Sc4RhCu2Sn in No. 166
functional: PET-OMat-S (machine-learned potential)
mean atomic volume: 18.6 A^3/atom

La3Rh2InGa2 in No. 38
functional: HSE06 hybrid DFT
mean atomic volume: 24.2 A^3/atom

Cu4SnSb in No. 99
functional: SevenNet-l3i5 (machine-learned potential)
mean atomic volume: 16.4 A^3/atom

high-pressure clinoenstatite (MgSiO3)
functional: GGA-PBEsol
mean atomic volume: 10.1 A^3/atom
experiment: MgSiO3 (Pbca): volume 10.40 Å³/atom (diffraction)

ZrFeCoSi in No. 93
functional: PET-OMat-S (machine-learned potential)
mean atomic volume: 13.3 A^3/atom

In3As2Sb in No. 164, +1.2% uniaxial strain along [0001]
functional: MS-B86bl
mean atomic volume: 24.8 A^3/atom

Ni7AuSn8 in No. 164
functional: SevenNet-0 (machine-learned potential)
mean atomic volume: 18.2 A^3/atom

ordered Mg0.875Cd0.125 in No. 187
functional: SCAN
mean atomic volume: 21.7 A^3/atom

HfCo2Sn in No. 221
functional: GGA-PBEsol
mean atomic volume: 14.9 A^3/atom
experiment: HfCo2Sn (Fm-3m): volume 15.03 Å³/atom (diffraction)

Hf2TiO5 in No. 36, at 6 GPa
functional: MACE-MPA-0 (machine-learned potential)
mean atomic volume: 12.8 A^3/atom

VAu3 in No. 221
functional: PET-OMat-S (machine-learned potential)
mean atomic volume: 17.5 A^3/atom

ordered CaSrSi0.5Ge0.5 in No. 115, at 3 GPa
functional: TM
mean atomic volume: 30.9 A^3/atom